Simulation summary

Crystal; Space group; System; experimental value; Method; Remark; ΔH_f [eV/atom]
In5As3SO2; Pmm2; -; -; r²SCAN; -; -0.66
SrMgAl3; I-4m2; -; -; revTPSS; -; -0.16
ScHfIr2; Cmmm; -; -; MACE-MPA-0 (machine-learned potential); doubtful: it relaxed to a cell whose proportions differ from the given one's by over 8%; -0.98
SrO; P63/mmc; initial space group P63/mmc; SrO (Fm-3m): formation enthalpy -592 kJ/mol (298 K, Kubaschewski thermochemical tables); GGA-PBEsol; -; -2.74